Simulation summary

formula	symmetry	system	method	remark	result	experiment
half-Heusler TiPtGe	F-43m, No. 216	yttrium substitutional on platinum, 1/8 substitution	HSE	-	theoretical widest gap near the Fermi level 0.242 eV; theoretical gap between filled and empty levels 0.000 eV	-
Ag2TeS	Pc, No. 7	neutral silver monovacancy (next to 3 Ag, 2 S and 1 Te), 32-atom supercell	r²SCAN	-	theoretical widest gap near the Fermi level 0.496 eV; theoretical gap between filled and empty levels 0.000 eV	-
Cs2AuH5	I4mm	-	r²SCANh	doubtful	theoretical widest gap near the Fermi level 2.195 eV	-
Ca3NbN3	Cmcm, No. 63	-	r²SCAN	-	theoretical widest gap near the Fermi level 0.896 eV; theoretical gap between filled and empty levels 0.896 eV	-
silver sesquioxide	Fdd2, No. 43	selenium substitutional on silver, 25% Se substitution	r²SCAN	doubtful: the result may have an error that comes from the set-up or the analysis	theoretical widest gap near the Fermi level 1.680 eV	-
clinopyroxene magnesium metagermanate	-	-	DD-PBE0	-	theoretical widest gap near the Fermi level 5.988 eV; theoretical gap between filled and empty levels 5.988 eV	MgGeO3 (Pbca): optical gap 5.68 eV (polycrystal, 295 K, diffuse reflectance)
Ba2AuO2I	R-3m, No. 166	neutral iodine-on-gold antisite, 24-atom supercell	RS-DDH	-	theoretical widest gap near the Fermi level 4.237 eV; theoretical gap between filled and empty levels 4.237 eV	-
α-CaB2H8	Fddd, No. 70	neutral hydrogen monovacancy (site 1 of 2), 44-atom supercell	DD-PBE0	doubtful	theoretical widest gap near the Fermi level 4.169 eV	-
InGa7P8	R3m, No. 160	tellurium substitutional on phosphorus (site 3 of 8), 1/24 substitution	r²SCAN+D3(BJ)-ATM+SOC	-	theoretical widest gap near the Fermi level 1.524 eV; theoretical gap between filled and empty levels 0.000 eV	-
La2OSeF2	R-3m, No. 166	-	DD-PBE0	-	theoretical widest gap near the Fermi level 4.286 eV; theoretical gap between filled and empty levels 4.286 eV	-
ICl	Cm	-	rVV10	-	theoretical widest gap near the Fermi level 1.555 eV; theoretical gap between filled and empty levels 1.555 eV	-
tungstia	Pbcn, No. 60	-	B1WC	-	theoretical widest gap near the Fermi level 2.759 eV; theoretical gap between filled and empty levels 2.759 eV	WO3 (phase not stated): band gap 2.8 eV (indirect, approximate)
MgCdZn2Te4	Amm2, No. 38	-	HSEsol	-	theoretical widest gap near the Fermi level 1.931 eV; theoretical gap between filled and empty levels 1.931 eV	-
Zn2PN3	Cmc21, No. 36	-	DD-PBE0	-	theoretical widest gap near the Fermi level 4.445 eV; theoretical gap between filled and empty levels 4.445 eV	band gap 4.2 eV (powder, N K-edge X-ray emission and absorption spectroscopy)
CrSeI	P21/m	-	DD-r²SCANH	-	theoretical widest gap near the Fermi level 1.393 eV; theoretical gap between filled and empty levels 1.393 eV; largest spin moment on one atom 3.288 μB	-
chalcopyrite silver gallium disulfide	-	-	HISS	-	theoretical widest gap near the Fermi level 2.891 eV; theoretical gap between filled and empty levels 2.891 eV	band gap 2.7 eV
YPSe4	P-1, No. 2	-	HSE06+D3(BJ)	-	theoretical widest gap near the Fermi level 2.027 eV; theoretical gap between filled and empty levels 2.027 eV	-
Al4CN2O	I-42m, No. 121	-	TASK	-	theoretical widest gap near the Fermi level 3.050 eV; theoretical gap between filled and empty levels 3.050 eV	-
anti-K2NiF4-type Ca4Bi2O	-	nitrogen substitutional on oxygen, 1/5 substitution	LDA	-	theoretical widest gap near the Fermi level 0.722 eV; theoretical gap between filled and empty levels 0.000 eV	-
LaCuO3	P21/c, No. 14	neutral copper monovacancy, 40-atom supercell	PBEsol+D3	doubtful	theoretical widest gap near the Fermi level 0.243 eV	-
W2Mo3S2Se8	-	tantalum substitutional on tungsten (next to 6 Se) in a sheet, 25% Ta substitution	WC	-	theoretical widest gap near the Fermi level 1.356 eV; theoretical gap between filled and empty levels 0.000 eV	-
CuAlCl4	Pna21	S substituting for Cl (site 1 of 4), 1 in 16	r²SCANh	-	theoretical widest gap near the Fermi level 3.159 eV; theoretical gap between filled and empty levels 0.870 eV; net spin moment of the cell 1 μB; largest spin moment on one atom 0.360 μB	undoped CuAlCl4 (P-42c): optical gap 4.39 eV (powder, diffuse reflectance)
stannite Cu2HgGeS4	I-42m	Mo substituting for Ge, 1 in 5	HSEsol	doubtful	theoretical widest gap near the Fermi level 0.737 eV	undoped Cu2HgGeS4 (high-temperature orthorhombic, Pmn21): band gap 1.6 eV
In2Se5	P1, No. 1	bismuth substitutional on selenium (site 4 of 5), 1/20 substitution	r²SCAN	-	theoretical widest gap near the Fermi level 1.031 eV; theoretical gap between filled and empty levels 0.000 eV	-
KAg3CdC6N6	P312, No. 149	neutral hydrogen in an interstitial position, 34-atom supercell	PBE0	doubtful	theoretical widest gap near the Fermi level 2.261 eV	-
InZnBr3	P1	-	HSE	-	theoretical widest gap near the Fermi level 3.443 eV; theoretical gap between filled and empty levels 3.443 eV	-
Cs2LiCrI6	P-3m1, No. 164	tellurium substitutional on iodine, 1/18 substitution	r²SCAN+rVV10	doubtful	theoretical widest gap near the Fermi level 0.794 eV	-
Cs3RbK2Bi2	P3m1, No. 156	sodium substitutional on rubidium, 1/4 substitution	rMS-RPBEl	-	theoretical widest gap near the Fermi level 0.281 eV; theoretical gap between filled and empty levels 0.281 eV	-
iron diindium tetrasulfide	I-42m, No. 121	neutral sulfur self-interstitial, 35-atom supercell	PBE0-1/3	doubtful	theoretical widest gap near the Fermi level 2.669 eV; theoretical gap between filled and empty levels 2.669 eV	undoped FeIn2S4 (alloy, Fd-3m): band gap 1.45 eV (80 K, optical transmission)
InGaAl2P4	R3m, No. 160	silicon substitutional on phosphorus (next to 3 Al and 1 Ga), 1/16 substitution	r²SCAN	doubtful: the moment doesn't fit the electron count, so bands are partly filled on this k-mesh	theoretical widest gap near the Fermi level 1.344 eV; theoretical gap between filled and empty levels 0.000 eV	-
MgCd5Te6	P2	Sb substituting for Te (next to 4 Cd), 1 in 12	GGA-PBEsol	-	theoretical widest gap near the Fermi level 0.741 eV; theoretical gap between filled and empty levels 0.000 eV	-
Cd2Zn3S3Se2	Cm, No. 8	-	HSE	-	theoretical widest gap near the Fermi level 1.712 eV; theoretical gap between filled and empty levels 1.712 eV	-